DFT (r2SCAN) gives naquite (FeSi) (uniaxial strain ε = +3% along [110]) an average volume per atom of 11 A^3/atom. MS0 predicts that Lu2C [#166] has an average volume per atom of 20 A^3/atom. DFT-PBEsol predicts that AgLaPbSe3 [#11] has an average volume per atom of 27 A^3/atom. DFT (r2SCAN) predicts that CuUAs2 [#129] has an average volume per atom of 19 A^3/atom. SevenNet-l3i5 (machine-learned potential) predicts that ordered CdGeP0.5As1.5 [#5] has an average volume per atom of 26 A^3/atom. DFT-PBEsol gives AgCu4Mg3Zn [Fmm2] an average volume per atom of 15 A^3/atom. hybrid DFT (HSE06) predicts that ZnCd2PbSe4 [#1] (Cm atomic arrangement with 54% mixed pairs) has an average volume per atom of 28 A^3/atom. PET-OMAD-S (machine-learned potential) gives ordered Ge0.75Sn0.25S0.75Te0.25 [#38] an average volume per atom of 23 A^3/atom. SevenNet-0 (machine-learned potential) predicts that RuHf2Ge [#11] has an average volume per atom of 18 A^3/atom. HSEsol gives Sn4PdNiFe2Ta4 [#82] an average volume per atom of 17 A^3/atom. DFT (r2SCAN) predicts that U2OsC2 [I4/mmm] (+3.6% biaxial strain in the (001) plane) (remark: doubtful) has an average volume per atom of 16 A^3/atom. SCAN gives BiGaNb6 [#200] an average volume per atom of 18 A^3/atom. PET-MAD-S 1.6+D3(BJ) (machine-learned potential) gives HfCl4 [#13] (under biaxial strain of +1% in the (001) plane) an average volume per atom of 28 A^3/atom. In the lab, unstrained HfCl4 (P2/c) shows a volume of 27.35 Å³/atom (diffraction). LAK gives Ti2ZrBa3O9 [#65] (P = 6 GPa) an average volume per atom of 13 A^3/atom. BEEF-vdW predicts that NbAs [I41md] (-0.75% uniaxial strain along [110]) has an average volume per atom of 18 A^3/atom. In experiments on unstrained NbAs (I41md), the volume is 17.39 Å³/atom (diffraction). HSEsol+SOC gives Al6Ag2CoRu [#156] an average volume per atom of 15 A^3/atom. DFT-PBEsol predicts that zinc-blende GaN [F-43m] has an average volume per atom of 11 A^3/atom. When GaN (P63mc) is measured, the volume is 11.52 Å³/atom (diffraction). DFT-PBEsol gives Hf2Ge [#140] (uniaxial strain ε = -1.5% along [110]) an average volume per atom of 19 A^3/atom. DFT-PBEsol gives ordered Cs0.5K0.5NaTe [#11] an average volume per atom of 37 A^3/atom. SCAN predicts that ordered Mg0.5Zn0.5S [#115] (under biaxial strain of +1.5% in the (001) plane) has an average volume per atom of 21 A^3/atom. TM gives MgSc2Fe [P4/mmm] (-2% biaxial strain in the (001) plane) an average volume per atom of 19 A^3/atom. PET-OMat-S (machine-learned potential) gives AlScPAs [#109] an average volume per atom of 19 A^3/atom. r²SCAN-L gives ordered Hg0.5Mg0.5Se0.25Te0.75 [#156] an average volume per atom of 33 A^3/atom. DFT-PBEsol predicts that Zr6CBi [#148] has an average volume per atom of 21 A^3/atom. DFT (r2SCAN) gives HgCd2S2Se [I4mm] an average volume per atom of 22 A^3/atom. DFT (r2SCAN) predicts that AlB2-type NbB2 [#191] (under biaxial strain of +3.6% in the (10-10) plane) has an average volume per atom of 10 A^3/atom. DFT-PBEsol gives CdCa [#62] an average volume per atom of 29 A^3/atom. PET-OMat-S (machine-learned potential) predicts that ordered Rb2Zr0.5Ti0.5P2 [#23] has an average volume per atom of 34 A^3/atom. PET-OMAD-S+D3(BJ) (machine-learned potential) gives C4H7BrINS2 [#9] (P = 6 GPa) an average volume per atom of 10 A^3/atom. When C4H7BrINS2 (Cc) at ambient pressure is measured, the volume is 14.56 Å³/atom (293 K, diffraction). rVV10 gives C28H32ZnO9 [#5] (remark: doubtful: the cell isn't fully relaxed) an average volume per atom of 9 A^3/atom. DFT (r2SCAN) gives Sn2Ti3Zr3Ge [#189] an average volume per atom of 20 A^3/atom. DFT-PBEsol gives RuTa [#123] (uniaxial strain ε = +0.75% along [001]) an average volume per atom of 16 A^3/atom. Measurements on unstrained RuTa (P4/mmm) find a volume of 15.79 Å³/atom (diffraction).